Calculated properties

Fe4CoAl, (110) film, around 8 Å in thickness | PBEsol | unit-cell edge length a: 3.973 Å | b: 8.411 Å | avg. NN distance r_NN: 2.387 Å | z_max − z_min of the atomic positions: 6.555 Å
LaRuGe (P4/nmm) | PBEsol | unit-cell edge length a: 4.291 Å | lattice parameter c: 6.971 Å | mass per unit volume: 8.090 g/cc | avg. NN distance r_NN: 2.687 Å | mean nearest-neighbour (NN) distance of lanthanum for a coordination number of 10: 3.182 Å
Mg3WPt12 (P4/mmm), Sn substituting for Mg (site 1 of 2), 1 in 6 | r2SCAN | unit-cell edge length a: 3.949 Å | lattice parameter c: 15.73 Å | ⟨d⟩ from the doped site to its 12 NNs: 2.808 Å | volumetric strain based on volume per atom: 0.898 %
ilmenite-type MgGeO3 (R-3), point defect Zr_Mg, sublattice concentration 1/8 | r2SCAN | unit-cell edge length a: 5.019 Å | lattice parameter c: 13.80 Å | ⟨d⟩ from the doped site to its 6 NNs: 2.160 Å | volumetric strain based on volume per atom: 3.580 %
Sn2Se3Te (Pm), point defect Sb_Sn (next to 5 Se and 1 Te), sublattice concentration 1/8 | r2SCAN+D3(BJ) | unit-cell edge length a: 6.335 Å | b: 3.923 Å | lattice parameter c: 6.735 Å | ⟨d⟩ from the doped site to its 6 NNs: 2.811 Å | volumetric strain based on volume per atom: -0.176 %
YRhSb (F-43m) | r2SCAN | unit-cell edge length a: 6.521 Å | mass per unit volume: 7.512 g/cc | avg. NN distance r_NN: 2.824 Å | shortest nearest-neighbor distance: 2.824 Å
KCl2 (C2/m) | HSE06 | unit-cell edge length a: 20.58 Å | b: 4.401 Å | lattice parameter c: 4.478 Å | mass per unit volume: 1.806 g/cc | avg. NN distance r_NN: 2.697 Å | lattice angle β of the conventional cell: 94.26 degrees
Ba2ScPd4Sb3 (C222), Rb substituting for Ba, 1 in 6 | r2SCAN | unit-cell edge length a: 6.575 Å | b: 6.593 Å | lattice parameter c: 11.16 Å | ⟨d⟩ from the doped site to its 16 NNs: 3.607 Å | volumetric strain based on volume per atom: -0.057 %
TiS (P63/mmc), Se substituting for S, 12.5% Se | r2SCAN | unit-cell edge length a: 3.293 Å | lattice parameter c: 6.448 Å | ⟨d⟩ from the doped site to its 6 NNs: 2.560 Å | volumetric strain based on volume per atom: 2.077 %
WMo3S6Te2 (Pm), point defect Re_Mo (site 1 of 3), sublattice concentration 1/6 | r2SCAN+rVV10 | unit-cell edge length a: 5.630 Å | b: 3.251 Å | lattice parameter c: 13.13 Å | ⟨d⟩ from the doped site to its 6 NNs: 2.494 Å | volumetric strain based on volume per atom: -0.287 %
ZrNiAl (P-62m), Au substituting for Ni (6-fold site), 11.1% Au | r2SCAN | unit-cell edge length a: 6.878 Å | lattice parameter c: 3.552 Å | ⟨d⟩ from the doped site to its 6 NNs: 2.566 Å | volumetric strain based on volume per atom: 2.155 %
γ-TiAl (P4/mmm), point defect Hg_Al, sublattice concentration 1/16 | r2SCAN | unit-cell edge length a: 2.813 Å | lattice parameter c: 4.087 Å | ⟨d⟩ from the doped site to its 12 NNs: 2.885 Å | volumetric strain based on volume per atom: 0.677 %
TaNbO5 (P21/m) | r2SCAN | unit-cell edge length a: 3.918 Å | b: 3.833 Å | lattice parameter c: 12.99 Å | mass per unit volume: 6.027 g/cc | avg. NN distance r_NN: 1.880 Å | lattice angle β of the conventional cell: 90.07 degrees
SnPtO4 (Cmmm) | r2SCAN | unit-cell edge length a: 6.540 Å | b: 6.599 Å | lattice parameter c: 3.198 Å | mass per unit volume: 9.091 g/cc | avg. NN distance r_NN: 2.010 Å | shortest nearest-neighbor distance: 1.993 Å
SrPt4Ge12 (Im-3) | r2SCAN | unit-cell edge length a: 8.683 Å; vs lab value: a = 8.66 Å (filled skutterudite)
Cd5ZnO6 (C2/m), point defect H_O (site 1 of 2), sublattice concentration 1/18 | r2SCAN | unit-cell edge length a: 5.708 Å | b: 9.862 Å | lattice parameter c: 5.701 Å | ⟨d⟩ from the doped site to its 6 NNs: 2.380 Å | volumetric strain based on volume per atom: 0.788 %
La4Sn3 (I-43d), point defect Sb_Sn, sublattice concentration 1/12 | r2SCAN | unit-cell edge length a: 9.835 Å | ⟨d⟩ from the doped site to its 8 NNs: 3.420 Å | volumetric strain based on volume per atom: -0.325 %
Ba2OsHO6 (Cm), K substituting for Ba, 1 in 10 | r2SCAN (remark: not the ground state) | unit-cell edge length a: 7.987 Å | b: 9.026 Å | lattice parameter c: 5.486 Å | ⟨d⟩ from the doped site to its 10 NNs: 2.919 Å | volumetric strain based on volume per atom: -0.026 %
YPt2Ge (Pnma) | r2SCAN | unit-cell edge length a: 7.354 Å | b: 7.053 Å | lattice parameter c: 5.621 Å | mass per unit volume: 12.57 g/cc | avg. NN distance r_NN: 2.633 Å | shortest nearest-neighbor distance: 2.513 Å
In3NAsSb (Imm2) | r2SCAN | unit-cell edge length a: 4.158 Å | b: 4.182 Å | lattice parameter c: 17.49 Å
GaAl3As3Sb (Amm2) | r2SCAN | unit-cell edge length a: 4.107 Å | b: 8.213 Å | lattice parameter c: 11.61 Å
HfNi4Au (F-43m), point defect Pd_Ni, sublattice concentration 1/16 | r2SCAN | unit-cell edge length a: 6.790 Å | ⟨d⟩ from the doped site to its 6 NNs: 2.466 Å | volumetric strain based on volume per atom: 1.798 %
SrPtAl3 (Fmm2) | r2SCAN | unit-cell edge length a: 6.174 Å | b: 6.175 Å | lattice parameter c: 10.90 Å | mass per unit volume: 5.813 g/cc | avg. NN distance r_NN: 2.668 Å | mean nearest-neighbour (NN) distance of strontium for a coordination number of 16: 3.413 Å
Sc2PdCu2 (I4/mmm) | r2SCAN | unit-cell edge length a: 3.299 Å | lattice parameter c: 14.77 Å | mass per unit volume: 6.683 g/cc | avg. NN distance r_NN: 2.686 Å | shortest nearest-neighbor distance: 2.622 Å
CuSeO4 (C2/c) | r2SCAN | unit-cell edge length a: 7.897 Å | b: 5.689 Å | lattice parameter c: 7.678 Å
natrochalcite-type NaH3Co2Mo2O10 | HSE06 | unit-cell edge length a: 9.286 Å | b: 6.403 Å | lattice parameter c: 7.667 Å
SrBi2Al2O7 (R32), Si substituting for Al, 1 in 8 | r2SCAN | unit-cell edge length a: 5.421 Å | lattice parameter c: 23.17 Å | ⟨d⟩ from the doped site to its 4 NNs: 1.636 Å | volumetric strain based on volume per atom: -1.282 %
Ru6Pt (P-3m1), point defect Ni_Pt, with 25% nickel | r2SCAN | unit-cell edge length a: 2.707 Å | lattice parameter c: 30.02 Å | ⟨d⟩ from the doped site to its 12 NNs: 2.631 Å | volumetric strain based on volume per atom: -1.104 %
SrZnO2 (Pnma) | HSE06 | unit-cell edge length a: 5.848 Å | b: 3.334 Å | lattice parameter c: 11.33 Å | mass per unit volume: 5.562 g/cc | avg. NN distance r_NN: 2.115 Å | shortest nearest-neighbor distance: 1.950 Å; vs lab value: a = 5.84, b = 3.35, c = 11.37 Å (diffraction, on the paper's own axes)
LiCN (Pnma), point defect Mg_Li, sublattice concentration 1/16 | HSE06 | unit-cell edge length a: 8.692 Å | b: 3.708 Å | lattice parameter c: 6.598 Å | ⟨d⟩ from the doped site to its 4 NNs: 2.150 Å | volumetric strain based on volume per atom: -0.506 %
rhombohedral LaAlO3 (R-3c), Ti substituting for La, 1 in 8 | r2SCAN | unit-cell edge length a: 5.349 Å | lattice parameter c: 13.12 Å | ⟨d⟩ from the doped site to its 12 NNs: 2.597 Å | volumetric strain based on volume per atom: -0.655 %
Cs2GeAs2 (Ibam), point defect Ba_Cs, with 12.5% barium | r2SCAN | unit-cell edge length a: 7.562 Å | b: 14.48 Å | lattice parameter c: 6.668 Å | ⟨d⟩ from the doped site to its 10 NNs: 3.705 Å | volumetric strain based on volume per atom: -2.548 %